Formula & Space group & System & Theory & Remark & Mean atomic volume [Å³/atom] & observed \\
\hline
Zr$_2$Au$_4$Cd$_3$ & No. 12 & - & PET-MAD-S 1.6 (machine-learned potential) & - & 19.5 & - \\
Ti2PdNi3Al2 & P3m1 & - & r2SCAN meta-GGA & - & 13.8 & - \\
Ca$_2$PdAu$_3$In$_2$ & No. 156 & +2% biaxial strain in the (0001) plane & DFT (PBEsol) & - & 21.7 & - \\
Hf$_2$ZrCo$_3$ & No. 123 & - & MACE-MPA-0 (machine-learned potential) & - & 15.8 & - \\
Ba2Pb4HfO8 & I4/mmm & at 3 GPa & DFT (PBEsol) & - & 18.1 & - \\
niobium monoxide & No. 221 & - & DFT (PBEsol) & - & 12.3 & volume = 12.44 Å³/atom (diffraction) \\
Cr$_5$Ga$_2$C$_3$ & No. 166 & - & r2SCAN meta-GGA & - & 10.5 & - \\
AgNiCuAl & No. 47 & - & PET-OMat-S (machine-learned potential) & - & 13.5 & - \\
Y$_3$Au$_2$Mg$_3$ & No. 189 & - & r2SCAN meta-GGA & - & 24.9 & - \\
Ti$_2$MoGe$_6$ & No. 21 & - & SevenNet-l3i5 (machine-learned potential) & - & 16.0 & - \\
YScAu$_2$Si$_2$ & No. 156 & at 4 GPa & r2SCAN meta-GGA & - & 18.4 & - \\
Li$_4$Au$_3$Sb & No. 139 & - & DFT (PBEsol) & - & 15.6 & - \\
Mn$_3$Co & No. 194 & at 2 GPa & DFT (PBEsol) & - & 10.1 & - \\
Pb$_4$SiGe$_3$ & No. 25 & - & SOGGA & doubtful: it relaxed to a cell whose proportions differ from the given one's by over 8% & 28.8 & - \\
SbAl4PAs4 & Imm2 & at 6 GPa & r2SCAN meta-GGA & - & 22.5 & - \\
SrCa$_2$Cu$_9$ & No. 166 & -3% biaxial strain in the (0001) plane & r2SCAN meta-GGA & - & 15.9 & - \\
Zn$_2$HgSe$_2$Te & No. 8 & - & r2SCAN meta-GGA & - & 26.7 & - \\
rocksalt cadmium telluride & - & -1.5% biaxial strain in the (111) plane & r2SCAN meta-GGA & - & 27.8 & unstrained CdTe (F-43m): volume = 34.01 Å³/atom (diffraction) \\
Pb$_2$HfO$_4$ & No. 139 & - & SevenNet-0 (machine-learned potential) & - & 15.9 & - \\
CdSiF$_6$ & No. 148 & - & AM05 & - & 13.3 & - \\
Na$_2$RbAsF$_6$ & No. 225 & - & r2SCAN meta-GGA & - & 19.5 & - \\
tetragonal silver indium diselenide & - & - & r2SCAN meta-GGA & - & 28.1 & volume = 27.00 Å³/atom (diffraction) \\
TbMn$_4$Au & No. 216 & - & DFT (PBEsol) & not the ground state & 14.1 & - \\
Zr$_3$Pt$_4$Sb$_2$As$_2$ & No. 121 & - & r2SCAN meta-GGA & - & 22.1 & - \\
AuAl$_8$ & No. 139 & +1.5% biaxial strain in the (100) plane & MACE-MPA-0 (machine-learned potential) & - & 16.6 & - \\
Al$_4$GaN$_4$As & No. 119 & -1.5% uniaxial strain along [001] & r2SCAN meta-GGA & - & 12.4 & - \\
YPdAl$_5$ & No. 123 & +1% uniaxial strain along [100] & r2SCAN meta-GGA & - & 18.3 & - \\
Y$_2$LuScS$_6$ & No. 12 & - & SevenNet-0 (machine-learned potential) & - & 21.7 & - \\
HfMn$_2$AsP & No. 107 & - & DFT (PBEsol) & - & 13.6 & - \\
SbInO$_3$ & No. 62 & - & PET-OMAD-S (machine-learned potential) & - & 13.3 & - \\
Co$_6$PdNi$_5$ & No. 71 & - & DFT (PBEsol) & - & 10.8 & - \\
Ca$_5$MgTe$_5$S & No. 8 & -0.75% biaxial strain in the (100) plane & DFT (PBEsol) & - & 28.6 & - \\